First-principles data

formula & space group & case & functional & remark & result & experiment \\
\hline
gallium tantalate (GaTaO$_{4}$) & I4$_{1}$md & tungsten incorporated on the tantalum sublattice, 1 out of 8 & AM05 & - & net spin moment of the cell 0.999 μB; largest spin moment on one atom 0.746 μB & - \\
vacancy-ordered double perovskite rubidium hexachlorostannate & - & - & PBEsol & - & volume 29 Å³/atom & volume 28.94 Å³/atom (diffraction) \\
Ti$_{4}$AlC$_{2}$S & P-6m2 & neutral titanium monovacancy (site 1 of 2), 32-atom cell, chemical potentials of the pure elements & r2SCAN & - & formation energy 4.8 eV & - \\
stannite-type copper zinc germanium selenide & - & iron incorporated on the copper sublattice, 1 out of 8 & r2SCAN & - & substitution energy 0.5 eV & - \\
LiCeCu$_{2}$P$_{2}$ & - & (11-20) slab, approximately 8 Å thick, with La on the outermost Ce sites & r2SCAN & - & largest spin moment on one atom 0.904 μB & - \\
Nb3V4Sn2 & P-3m1 & (11-20) surface, 4.5 Å film & HSE06 & - & calculated band gap 0.0 eV & - \\
dihafnium silicide (Hf$_{2}$Si) & I4/mcm & - & optB88-vdW & - & density of states within about 0.4 eV of the Fermi level 0.472 states/eV per atom & - \\
RhZn$_{2}$Al$_{6}$(10-10) & P-62m & film 18.4 angstroms in thickness & r2SCAN+D3(BJ)-ATM & - & density of states within about 0.2 eV of the Fermi level 0.321 states/eV per atom & - \\
Zr$_{3}$Fe$_{2}$Rh & - & (110) slab, approximately 9 Å thick, {110} in cubic notation, with nickel replacing the outermost iron & r2SCAN & - & density of states within about 0.2 eV of the Fermi level 0.605 states/eV per atom; spin polarisation near the Fermi level 23.32 %; largest spin moment on one atom 1.734 μB & - \\
spinel CdIn2O4 & Fd-3m & Ga substituting for In, 1 in 16 & HSE06 & - & calculated widest gap near the Fermi level 2.540 eV; calculated gap between filled and empty levels 2.540 eV & - \\
Hf$_{3}$Se$_{2}$ & I4/mmm & free-standing 2D crystal, 1L & optB88-vdW & doubtful & work function 4.2 eV & - \\
Pd$_{4}$AgO$_{8}$ & C2/m & - & PBEsol & - & bulk modulus 64 GPa & - \\
CaFeIrP$_{2}$ & I-4m2 & neutral iridium monovacancy, 25 atoms per supercell & PBEsol & - & density of states within about 0.4 eV of the Fermi level 0.485 states/eV per atom & - \\
Ge$_{2}$As$_{2}$Te$_{5}$ & P-3m1 & tungsten incorporated on the arsenic sublattice, 1 out of 8 & rev-vdW-DF2 & doubtful: the moment doesn't fit the electron count, so bands are partly filled on this k-mesh & calculated gap between filled and empty levels 0.000 eV & - \\
Bi$_{2}$STeCl$_{2}$ & P3m1 & antimony incorporated on the tellurium sublattice, 11.1% Sb-doped & r2SCAN+D3(BJ) & doubtful: the k-mesh, or the interpolation on it, may be too coarse & lattice constant c 12.44 Å; mean distance from the doped site to its 3 nearest neighbours 3.007 Å; change in volume per atom -0.193 % & - \\
Cu$_{2}$CdSnS$_{2}$Se$_{2}$ & C2 & - & HSE06 & - & calculated gap between filled and empty levels 0.963 eV & - \\
ZnSbI & C2/c & In substituting for Zn, 1 in 10 & r2SCAN+D3(BJ) & doubtful: the k-mesh, or the interpolation on it, may be too coarse & lattice constant a 4.694 Å; lattice constant c 4.191 Å & - \\
CsC$_{2}$N$_{5}$(001) & C2/c & film 6.0 angstroms in thickness & HSE12 & - & electron affinity 1.2 eV & - \\
IrCo$_{5}$Al$_{6}$ & C2/m & copper incorporated on the cobalt sublattice (site 1 of 3), 1 out of 15 & r2SCAN & - & substitution energy 1.0 eV & - \\
Ti$_{3}$MoRh & Cmcm & - & r2SCAN & - & lattice constant a 4.412 Å; lattice constant b 15.74 Å; lattice constant c 4.438 Å; density 7.381 g/cm³; mean distance to the nearest neighbour 2.653 Å; shortest distance between two atoms 2.630 Å & - \\
In$_{6}$GaP$_{6}$Sb & Cm & neutral gallium-on-indium antisite defect (site 2 of 6), 42-atom cell, chemical potentials of the pure elements & WC & doubtful: it includes the strain energy of another functional's geometry & formation energy -0.3 eV & - \\
NiCu$_{5}$Al$_{2}$ & P4/mmm & neutral nickel-on-copper antisite defect (next to 4 Al, 6 Cu and 2 Ni), 32 atoms per supercell & r2SCAN & - & mean outward shift of the defect site's first shell of neighbours -0.014 Å; largest shift of a host atom 0.064 Å & - \\
ordered AlTe$_{0.5}$Se$_{0.5}$ & - & free-standing 2D crystal & revTPSS & doubtful: it includes the strain energy of another functional's geometry & energy of mixing from AlTe and AlSe as such sheets 12.49 meV/atom & - \\
BaPt$_{2}$Zn$_{2}$ & I4/mmm & - & HSE03 & - & density of states within about 0.4 eV of the Fermi level 0.299 states/eV per atom & - \\